Calculated properties

- La₂CaO₂ [I4/mmm], (100) slab, film thickness 8.2 Å: r2SCAN vacuum work function 2.48 eV
- Ga₃Pt₄Sr₂Sb [P4̄m2], neutral vacant Pt site (site 1 of 3), 30-atom supercell, elemental reference states: r2SCAN formation energy 1.30 eV
- AlGa₃Sb₂As₂ [Amm2]: MACE-MPA-0 (machine-learned potential) longitudinal sound speed in the polycrystalline material 4.298 km/s, vt (polycrystal) 2.386 km/s, elastic-constant Debye temperature TD 265.0 K
- Sn₂CuPt₉ [P4/mmm]: r2SCAN-L density of states N(E) averaged over approximately EF ± 0.4 eV 0.761 states/eV per atom
- BaGa5 [P6/mmm], (11-20) surface, 9.1 Å film: r2SCAN+SOC computed band gap Eg 0.00 eV
- RhNb [P4/mmm], Re on the Nb site, site fraction 1/16: HSE12 density of states N(E) averaged over approximately EF ± 0.4 eV 0.517 states/eV per atom
- Al₅W [P6₃22], Nb on the Al site (site 3 of 3), site fraction 1/30: TM (remark: doubtful: it includes the strain energy of another functional's geometry) substitution energy E_sub 0.49 eV
- 4H-Ag: HSE12s density of states N(E) averaged over approximately EF ± 0.4 eV 0.237 states/eV per atom
- Cs₂TeO₃ [P3], Bi on the Te site, site fraction 1/6: SCAN (remark: doubtful: it includes the strain energy of another functional's geometry) substitution energy E_sub 2.67 eV
- Al₁₁RhCa [P1̄], neutral native Al interstitial, 26-atom supercell, elemental reference states: r2SCAN (remark: doubtful) formation energy 2.65 eV
- PtSnSSe₃ [Cm], isolated sheet, 1-layer: r2SCAN+D3(BJ) energy of cleavage 0.34 J/m²
- Rb₂TeCl₄I₂ [I4/m]: LDA elastic constant C44 10.15 GPa, Hill-averaged Poisson ratio 0.345, longitudinal sound speed in the polycrystalline material 2.916 km/s, vt (polycrystal) 1.419 km/s, elastic-constant Debye temperature TD 151.9 K
- Mo₂S₃Se [Pmc2₁], isolated sheet, 1-layer: r2SCAN+D3(BJ)-ATM (remark: doubtful) IP 6.18 eV
- Zr₃HfSe₈ [R3̄m], isolated sheet, 1-layer: r2SCAN+D3(BJ) effective mass of electrons 0.37 m₀
- SnLaMg [I4/mmm]: PBEsol density of states N(E) averaged over approximately EF ± 0.2 eV 0.536 states/eV per atom, Voigt–Reuss–Hill shear modulus 34.21 GPa, polycrystalline Young's modulus (Hill) 84.90 GPa, elastic constant C11 98.07 GPa, elastic constant C12 50.05 GPa, elastic constant C13 20.96 GPa
- CuY₂Mg₂ [C2/c], neutral vacant Y site, periodic cell with 30 atoms: r2SCAN+SOC density of states N(E) averaged over approximately EF ± 0.4 eV 0.792 states/eV per atom
- Hf3Ta4NbC8 [P2/m], B substituting for C (next to 3 Hf, 1 Nb and 2 Ta), 1 in 16: r2SCAN substitution energy E_sub 0.59 eV
- Al₃Ti [I4/mmm], Nb on the Al site (site 3 of 5), 8.33% Nb doping: WC density of states N(E) averaged over approximately EF ± 0.4 eV 0.440 states/eV per atom
- Ni₉PdCo₃Fe₃ [Pm], neutral vacant Ni site (site 4 of 9), periodic cell with 32 atoms: HISS density of states N(E) averaged over approximately EF ± 0.4 eV 0.202 states/eV per atom, DOS spin polarization near EF -2.54 %, net μ_spin per cell 45.87 Bohr magnetons, largest on-site spin moment 3.345 Bohr magnetons
- Pt₅Ge [C2/m], (110) slab, film thickness 13.4 Å: PBEsol vacuum work function 5.46 eV
- Ta₂Bi₄O₁₁ [P1̄], Cd on the Bi site (site 3 of 4), site fraction 1/8: PBEsol (remark: doubtful: the cell isn't fully relaxed) computed maximum bandgap in the neighbourhood of the Fermi energy 2.177 eV, computed ε(lowest unoccupied) − ε(highest occupied) 0.000 eV
- AlLiKCsH₆ [F4̄3m]: r2SCAN computed band gap Eg 2.82 eV
- RuSc₄Mg₃ [P4/mmm], (110) slab, film thickness 11.4 Å: r2SCAN+SOC vacuum work function 3.56 eV
- anatase TiO₂, (101) slab, film thickness 7.0 Å: r2SCAN IP 7.97 eV; vs expt.: ionisation energy = 8.07 eV ((101) face, photoelectron spectroscopy)